{"formula": "Zr2MoPd", "sg": "P4/mmm", "xc": "r²SCAN", "rigidity modulus [GPa]": 46, "E-modulus [GPa]": 125}
{"formula": "Sr6HfSe8", "sg": "#225", "xc": "r²SCAN", "phononic thermal conductivity κ_ph parallel to the crystallographic a axis at 300 K from the BTE at the r2SCAN level [W m-1 K-1]": 3.34, "κ_lat,b (300 K, BTE, r2SCAN) [W m-1 K-1]": 3.34, "c-axis lattice thermal conductivity at 300 K from the Boltzmann transport equation with r2SCAN [W m-1 K-1]": 3.34, "cutoff MFP giving half of the total lattice thermal conductivity at 300 K by the BTE with the r2SCAN meta-GGA [nm]": 22.9, "isotope-pure κ_ph at T = 300 K, averaged over directions (BTE, r2SCAN) [W m-1 K-1]": 3.40, "Γ_4ph/Γ_total of heat-carrying phonons at 300 K (r2SCAN, BTE) [%]": 8.3}
{"formula": "Mg3ZnS4", "sg": "#31", "case": "temperature: 300", "xc": "r²SCAN", "c-axis lattice thermal conductivity at 300 K from the Boltzmann transport equation with r2SCAN [W m-1 K-1]": 14.45, "lattice thermal conductivity enhancement on isotopic purification at 300 K (r2SCAN) [%]": 4.68}
{"formula": "Mg3V2O8", "sg": "#166", "case": "(12-32)-oriented surface", "xc": "r²SCAN", "remark": "perhaps lowered by a distortion", "specific surface energy [J m-2]": 1.19}
{"formula": "BaHo2NiO5", "sg": "Immm", "case": "(011) surface", "xc": "r2SCAN+U", "specific surface energy [J m-2]": 1.20}
{"formula": "SnSe2", "sg": "Fd-3m", "case": "(210) surface", "xc": "r²SCAN", "ionization energy [eV]": 5.79}
{"formula": "Pd5Ag2Sb", "sg": "#139", "case": "(114)-oriented surface", "xc": "r²SCAN", "specific surface energy [J m-2]": 1.14}
{"formula": "YbMg2Bi2", "sg": "P-3m1", "xc": "Boltzmann equation in r2SCAN", "remark": "without scattering by electrons", "r2SCAN Boltzmann-transport lattice thermal conductivity anisotropy (highest/lowest direction) at 300 K": 1.34, "smallest principal value of the lattice thermal conductivity tensor at 300 K from the Boltzmann transport equation with r²SCAN [W m-1 K-1]": 3.41, "average κ_L (r2SCAN, 300 K) [W m-1 K-1]": 3.8, "experiment": "thermal conductivity = 2.62 W/(m K) (polycrystal, 295 K, less the electrons' part, measured total less Wiedemann-Franz electronic part)"}
{"formula": "ZnMnGa4S8", "sg": "#81", "xc": "r2SCAN+rVV10", "V/N [Å³ per atom]": 21.0}
{"formula": "Na2CuGaO4", "sg": "#10", "xc": "r2SCAN+U", "V/N [Å³ per atom]": 10.1}
{"formula": "AlV3O9", "sg": "C2/c", "xc": "r2SCAN+U", "density ρ [g/cm³]": 2.84, "formation energy with respect to competing phases [meV/atom]": 8}
{"formula": "LuNiO3", "sg": "#62", "case": "(111)-oriented surface", "xc": "r²SCAN", "specific surface energy [J m-2]": 1.52}
{"formula": "TlTeF5", "sg": "#62", "xc": "DD-r2SCANH with spin-orbit coupling", "calculated electronic band gap [eV]": 7.48}
{"formula": "LaPd4Sb2", "sg": "#136", "xc": "r²SCAN", "bulk elastic modulus [GPa]": 120}
{"formula": "CuZn2InSe4", "sg": "I-42m", "xc": "r²SCAN", "optical dielectric constant calculated with r2SCAN": 8.10}
{"formula": "β-HgCrO4", "xc": "r²SCAN", "rigidity modulus [GPa]": 7, "E-modulus [GPa]": 21}